Simulation summary

Q: What does PBEsol give for Ca5Ag (P4/mmm, #123)?
A: The average volume per atom is 35 A^3/atom.

Q: What does r²SCAN give for stannite-type Cu2ZnSiTe4 (pressurized to 1.5 GPa)?
A: The average volume per atom is 26 A^3/atom.

Q: What does PBEsol give for InAlSe2 (P-1, #2)?
A: The average volume per atom is 26 A^3/atom.

Q: What does PBEsol+DMFT give for CsRhTe2 (R-3m, #166)?
A: The maximum dynamically screened moment of a d shell in the paramagnetic state is 0.034 Bohr magnetons and the max. instantaneous d moment is 1.138 Bohr magnetons.

Q: What does HSE06 give for CdZn4Se2Te3 (R3m, #160) (+2% strain along [1-100], no Poisson relaxation)?
A: The mean NN distance is 2.587 Å, the shortest Te–neighbor distance in the first coordination shell is 2.654 Å and the longest Te bond length in the first coordination shell is 2.820 Å.

Q: What does HSE06 give for Li6YLuAs4 (C2/m, #12) (+1% (100) biaxial strain)?
A: The theoretical lowest direct bandgap is 0.654 eV, the E_strain is 1.605 meV/atom and the average in-plane normal stress (+ tensile, − compressive) is 1.478 GPa.

Task: estimate the HSE06 result for AgSnSb (F-43m, #216) (+2.25% strain along [001], no Poisson relaxation).
Answer: theoretical electronic band gap 0.0 eV

Task: estimate the PBEsol result for Bi2O2Se (I4/mmm, #139).
Answer: formation energy -1.1 eV per atom
Experimentally, Bi2O2Se (I4/mmm) has a formation enthalpy of -437.7 kJ/mol, or -0.9072 eV/atom (298 K, temperature dependence of measured decomposition pressure).

Task: estimate the HSE03 result for Ag4Si (Cmmm, #65).
Answer: near-Fermi-level density of states (DOS, window half-width ≈ 0.2 eV) 0.322 states/eV per atom

Task: estimate the PBEsol+DMFT result for NbSnSSe3 (P3m1, #156).
Answer: maximum dynamically screened moment of a d shell in the paramagnetic state 0.266 Bohr magnetons, max. instantaneous d moment 1.706 Bohr magnetons and ratio of the quasiparticle effective mass to the band mass 1.196

Task: estimate the PBEsol result for CsLi2LaI6 (R3).
Answer: formation energy -1.6 eV per atom

Q: What does PET-OMat-S (machine-learned potential) give for MgLaRu2Ge2 (P4mm, #99)?
A: The average volume per atom is 20 A^3/atom.